Within N12-SX, Lu3ScS3O4 in Amm2 is found to have a theoretical band gap Eg of 2.92 eV.
Within evGW0@r²SCAN, Pb2ZnI6 in P-31m (on the lattice of Pb2CdI6) is found to have a theoretical band gap Eg of 3.68 eV.
Within N12, brookite TiO2 in Pbca is found to have a theoretical band gap Eg of 2.33 eV. When it is measured, the band gap is 3.0 eV (brookite).
MgInGaO4 in R3m (-2% biaxial strain in the (0001) plane) was studied in hybrid DFT (HSE06), where its theoretical band gap Eg equals 3.89 eV.
CdHg3ZnSe5 in R3m was studied in hybrid DFT (HSE06), where its theoretical band gap Eg equals 0.32 eV.
Within DFT (r2SCAN), Ta2VSi2Ge in Cmmm is found to have a theoretical band gap Eg of 0.00 eV.
Within RS-DDH, Hf2TiS5Se in Cm (+3% uniaxial strain along [100]) is found to have a theoretical band gap Eg of 1.08 eV.
InGaAl2P4 in P-4m2 was studied in EV93, where its theoretical band gap Eg equals 2.03 eV.
Within PBEsol0, La4Se3O4 in Amm2 is found to have a theoretical band gap Eg of 3.02 eV. Measurements on La4Se3O4 (Amm2) find a band gap of 1.89 eV (diffuse reflectance).
HfTaMo2C4 in Cmmm was studied in hybrid DFT (HSE06), where its theoretical band gap Eg equals 0.00 eV.
Within mBEEF, ZnCN2 in R-3m (-2.4% biaxial strain in the (11-20) plane) is found to have a theoretical band gap Eg of 2.60 eV. In experiments on unstrained ZnCN2 (I-42d), the band gap is 4.32 eV (indirect gap).
PtSi2 in Pnnm was studied in optB88-vdW, where its theoretical band gap Eg equals 0.00 eV.
Within GW (G0W0@r²SCAN), BaSr3Ag4Sb4 in C2/m is found to have a theoretical band gap Eg of 0.42 eV.
Within DFT (r2SCAN), Y2Ti2GeSi in P4mm is found to have a theoretical band gap Eg of 0.00 eV.
Within BLYP, ScInS2 in R3m (-2.4% biaxial strain in the (0001) plane) is found to have a theoretical band gap Eg of 0.49 eV.
Within PBEsol+DMFT, K2CoF2Br2 in C2/m (+2% biaxial strain in the (001) plane, other dimensions held) is found to have a theoretical band gap Eg of 4.67 eV.